Simulation summary

crystal & experiment & theory & sound velocity, longitudinal [km s⁻¹] & transverse sound speed c_T [km s⁻¹] & Debye characteristic temperature [K] \\
\hline
tetragonal strontium molybdate & longitudinal speed of sound 5.106 km/s (298 K, Hill average from single-crystal elastic constants, ultrasonic pulse), transverse speed of sound 2.83 km/s (298 K, Hill average from single-crystal elastic constants, ultrasonic pulse), Debye temperature 373 K (calorimetric, relaxation calorimetry) & revPBE & 4.56 & 2.48 & 327 \\